Calculated properties

According to r2SCAN meta-GGA, FOTi (No. 14) has a density of 4.00 g/cm³, an energy above competing phases of 11 meV/atom, a cohesive energy of 6.16 eV/atom and a states at Fermi level of 0.33 per eV per atom. Experiment gives FOTi (rutile, P42/mnm) a density of 4.22 g/cm³ (X-ray density, X-ray cell).
At the r2SCAN meta-GGA level, GdRu2Si2 (I4/mmm) (remark: the magnetic order is undecided) shows a net moment of 1.44 μB per atom. In experiments on it, the saturation moment per atom is 1.4 μB (ThCr2Si2-type tetragonal, forced ferromagnetic, single crystal, 5 K, magnetization).
At the the study of a defect (r²SCAN, against HSE06's band edges) level, interstitial Li in Y4C7 (P21/c) shows a defect's formation energy in mid-gap, under the growth that favours it of 0.21 eV and an interstitial's formation energy in mid-gap, from its element of 0.21 eV.
According to r2SCAN meta-GGA, CoMn (No. 221) has a bulk modulus of 206 GPa.